YPt₂Si (space group Pnma), Ge atom occupying a Si lattice site, site fraction 1/8
functional: DFT (r2SCAN)
lattice constant a: 7.324 Å
lattice constant b: 6.939 Å
lattice constant c: 5.523 Å
mean distance from the doped site to its 9 nearest neighbours: 2.718 Å
change in volume per atom: 0.569 %

WCo (space group R-3m), (11-20) surface, 5.4 Å film
functional: DFT (r2SCAN)
net magnetic moment: 0.70 μB per atom

LiAlSe₂ (space group Pna2₁), (010) surface plane, film thickness 8.3 Å
functional: hybrid DFT (HSE06)
calculated smallest direct gap: 3.944 eV
experiment: bulk LiAlSe2 (Pna21): band gap 3.6 eV (powder, optical band gap)

NiHfAs₂ (space group Pnma), (001) surface plane, film thickness 6.5 Å
functional: DFT-LDA
remark: doubtful: it includes the strain energy of another functional's geometry
surface energy: 1.49 J/m²

Cd₂Zn₃SSe₄ (space group R3m), In atom occupying a Cd lattice site (next to 3 S and 1 Se), site fraction 1/8
functional: hybrid DFT (HSE06)
substitution energy: 1.36 eV

LiAgAl₂S₄ (space group I-42m), neutral Al-on-Ag antisite defect, 40-atom simulation cell, with respect to the elemental phases
functional: AM05
remark: doubtful: it includes the strain energy of another functional's geometry
formation energy: 1.92 eV

K₃CrH₆ (space group Fm-3m), (110) surface plane, film thickness 5.9 Å
functional: PBEsol+DMFT
largest lasting moment of a d shell in the paramagnet: 3.318 μB
largest instantaneous moment of a d shell: 3.495 μB

HfFe₄Ge₂ (space group P4₂/mnm), (100) surface plane, film thickness 10.4 Å
functional: DFT (PBEsol)
work function: 4.57 eV

BaScAuTe₃ (space group Cmcm), (110) surface plane, film thickness 4.2 Å
functional: DFT (r2SCAN)
remark: doubtful: it includes the strain energy of another functional's geometry
surface energy: 0.49 J/m²

In₃GaTe₂S₂ (space group Pm)
functional: rev-vdW-DF2
shear modulus (Hill average): 12.49 GPa
Young's modulus (Hill average): 32.10 GPa
highest zone-centre vibration of the computed cell: 259.3 cm⁻¹
energy of mixing from Ga2TeS and In2TeS in the R3m structure: 30.09 meV/atom
Poisson's ratio (Hill average): 0.285

CdHg₄Zn₃Te₈ (space group Cmm2)
functional: DFT (r2SCAN)
lattice constant a: 9.070 Å
lattice constant b: 9.070 Å
lattice constant c: 12.74 Å

Zr4CoNi (space group I422), (100) surface, 9.5 Å film
functional: DFT (r2SCAN)
work function: 2.73 eV

LaCrCl₅F (space group I4mm)
functional: r2SCAN+rVV10
net magnetic moment: 0.38 μB per atom

Ta₂NbP₃ (space group R32), (10-10) surface plane, film thickness 6.6 Å
functional: hybrid DFT (HSE06)
calculated band gap: 0.00 eV

Sc₂HfIr₂ (space group P-3m1), (11-20) surface plane, film thickness 8.9 Å
functional: r2SCAN+SOC
remark: doubtful: it includes the strain energy of another functional's geometry
surface energy: 1.82 J/m²

BaH4O2I2 (space group C2/c), Te substituting for I, 1 in 8
functional: r2SCAN+rVV10
remark: doubtful: it includes the strain energy of another functional's geometry
substitution energy: 2.55 eV

FrAuSe (space group Cmcm), (100) surface plane, film thickness 14.6 Å
functional: r2SCAN+D4
surface energy: 0.22 J/m²

Pd₇SiAl₈ (space group I4/mmm), dopants on nearby sites
functional: DFT (PBEsol)
remark: doubtful
interaction energy of the pair (negative for attraction): 0.407 eV

WZ AlAs, (11-20) surface plane, film thickness 14.0 Å
functional: PET-OMAD-S (machine-learned potential)
surface energy: 0.72 J/m²

CaAs (space group P-62m)
functional: PET-OMat-S (machine-learned potential)
volume: 26.9 Å³ per atom
experiment: volume 26.39 Å³/atom (diffraction)

Ga2Al3Sb2P3 (space group Cm)
functional: MACE-MPA-0 (machine-learned potential)
longitudinal speed of sound in a polycrystal: 5.524 km/s
transverse speed of sound in a polycrystal: 2.984 km/s
elastic Debye temperature: 344.4 K

PtPdSi (space group P4/nmm)
functional: hybrid DFT (HSE06)
density of states within about 0.4 eV of the Fermi level: 0.160 states/eV per atom

Ti₅In₂N₃ (space group R-3m), Pb atom occupying an In lattice site, site fraction 1/8
functional: DFT (r2SCAN)
density of states within about 0.4 eV of the Fermi level: 0.521 states/eV per atom

Mo₄Al₃ (space group I4/mmm), neutral Mo vacancy (next to 5 Al and 9 Mo), Al-rich limit, 35-atom supercell
functional: r2SCAN+SOC
remark: doubtful: it includes the strain energy of another functional's geometry
formation energy: 1.80 eV